Computed values

Crystal & Symmetry & Case & experimental value & Functional & Remark & Result \\
\hline
MgSnF$_6$ (magnesium hexafluorostannate) & R$\bar{3}$ & - & - & G0W0+BSE & - & E$_b$^exc of the direct-exciton ground state 2.741 eV; lowest bright exciton energy 7.694 eV; refractive index at 589 nm including excitonic effects 1.391 \\
wurtzite BP & P63mc & - & BP (F-43m): band gap 2.0 eV (298 K) & DD-RSH-CAM & doubtful: the step to a band edge, which was taken from another method's bands, may not hold here & calculated bandgap 1.8 eV \\
CaMg2Au2 & I4/mmm & - & - & PET-MAD-S 1.6 (machine-learned potential) & - & V/N 22 Å3/atom \\
Zn (zinc metal) & C2/m & - & Zn (hcp, P63/mmc): electron–phonon coupling constant 0.38 & r2SCAN & - & electron-phonon mass enhancement parameter λ 0.594; electron mean free path (EMFP) at room temperature 13.39 nm \\
Ti$_4$Co$_3$Cu & Pmmm & [100]–[010] shear strain: +4.5% & - & PBEsol & - & net magnetic moment μ 0.1 μB per atom \\
Si$_3$Sb$_4$ & Fd$\bar{3}$m & - & - & SCAN & - & mean density of states in a window of roughly ±0.4 eV centred on E$_F$ 0.579 states/eV per atom \\
ordered ScAl$_{0.5}$Ga$_{0.5}$ & Fm$\bar{3}$m & - & - & LDA & - & c$_{44}$ 88.84 GPa; Poisson's ratio (Hill) 0.305 \\
YAgSSe & Cmm2 & uniaxial strain ∥ [010]: +2.25%, transverse dimensions constant & - & r²SCAN+D3(BJ)-ATM & without LO-TO splitting & highest phonon wavenumber at q = 0 (without LO–TO splitting) 302 1/cm \\
MgZn2SeTe2 & P3m1 & - & - & r2SCAN & - & V/N 28 Å3/atom \\
NaSr$_2$AsO & P4/mmm & - & - & PBEsol & - & formation energy from the elements -1.6 eV atom⁻¹ \\
Mo$_5$RhAl$_2$ & P$\bar{4}$m2 & - & - & SevenNet-0 (machine-learned potential) & without LO-TO splitting & highest phonon wavenumber at q = 0 (without LO–TO splitting) 309 1/cm \\
Hf2Pt2GeSn & R3m & - & - & PBEsol & - & bulk modulus B$_0$ 158 GPa \\
Si$_4$C$_3$Ge & P$\bar{4}$3m & under 8 GPa pressure & - & HSE06 & - & mean density of states in a window of roughly ±0.2 eV centred on E$_F$ 0.070 states/eV per atom \\
Ca$_2$CuZn & R3m & - & - & r²SCAN+D3(BJ) & - & mean density of states in a window of roughly ±0.2 eV centred on E$_F$ 0.632 states/eV per atom; mean Fermi velocity ⟨v$_F$⟩ 5.476 10⁵ m/s; polycrystalline shear modulus in the Voigt-Reuss-Hill approximation 10.79 GPa; E$_{VRH}$ 28.97 GPa; c$_{11}$ 59.63 GPa; c$_{12}$ 34.88 GPa \\
Ca$_4$BiTeSBr & I$\bar{4}$m2 & - & - & MACE-MPA-0 (machine-learned potential) & - & V/N 30 Å3/atom \\
Cd2ZnSe3 & P3m1 & on the lattice of Cd2ZnS3 & unstrained Cd2ZnSe3 (alloy, P63mc): band gap 1.99 eV (295 K, photoluminescence) & HSE06 & - & calculated E$_g$^dir 1.953 eV \\
HfTa$_3$CN$_3$ & Amm2 & - & - & r2SCAN & - & mean density of states in a window of roughly ±0.2 eV centred on E$_F$ 0.280 states/eV per atom \\
PtCu$_2$Sn$_2$ & P$\bar{6}$m2 & - & - & HSE06 & - & calculated bandgap 0.0 eV \\
Sr$_4$MnPdO$_6$ & C2/m & - & - & LDA & - & calculated bandgap 0.0 eV \\
WSe3 & Pm-3m & +1.6% biaxial strain in the (001) plane & - & vdW-DF-cx & doubtful & lowest q = 0 optical phonon frequency ν$_{opt}$ (minus sign if imaginary) -80.65 1/cm \\
Rh2Cl2IBr3 & P1 & - & - & r²SCAN+D3(BJ) & - & V/N 26 Å3/atom \\
Hf$_2$Nb$_4$CN$_5$ & P3m1 & - & - & PET-MAD-S 1.6 (machine-learned potential) & - & c$_{44}$ 158.9 GPa; Poisson's ratio (Hill) 0.297; polycrystalline longitudinal sound velocity 6.271 km s⁻¹; polycrystalline transverse sound velocity 3.368 km s⁻¹; Debye temperature (elastic) 500.0 K \\
Mo$_4$Se$_3$ & R$\bar{3}$m & - & - & LDA & - & mean density of states in a window of roughly ±0.2 eV centred on E$_F$ 0.562 states/eV per atom \\
ScInS$_2$ & R$\bar{3}$m & - & - & HSE06 & - & lattice parameter a 3.755 Å; c 22.38 Å; crystallographic density D$_x$ 4.082 g/cm³; mean nearest-neighbor separation 2.737 Å; minimum first-shell coordination distance d$_{min}$ of S 2.595 Å; maximum first-shell S–neighbour separation r$_{max}$ 2.595 Å \\
YRu$_2$P$_2$ & I4/mmm & - & - & SG4 & - & V/N 15 Å3/atom \\
SnS$_2$ (stannic sulfide) & I4/mcm & - & - & r2SCAN & - & V/N 23 Å3/atom \\
POFCl$_2$ & P2$_1$/c & under 8 GPa pressure & - & evGW0@PBEsol & - & calculated bandgap 8.9 eV \\
MgLa2HfO6 & R3 & - & - & MACE-MPA-0 (machine-learned potential) & - & lowest q = 0 optical phonon frequency ν$_{opt}$ (minus sign if imaginary) 71.31 1/cm \\
Sc$_2$Ag$_4$Cu$_2$B & I4/mmm & - & - & r²SCAN+SOC & - & mean density of states in a window of roughly ±0.2 eV centred on E$_F$ 0.701 states/eV per atom \\
cubic perovskite caesium magnesium chloride & Pm$\bar{3}$m & - & - & SevenNet-0 (machine-learned potential) & without LO-TO splitting & highest phonon wavenumber at q = 0 (without LO–TO splitting) 193 1/cm \\
CaSrF2 & R-3m & - & - & r²SCAN+rVV10 & - & calculated bandgap 0.0 eV \\
Ni$_5$Al & Cmmm & - & - & HSE12s & doubtful: the cell isn't fully relaxed & V/N 13 Å3/atom \\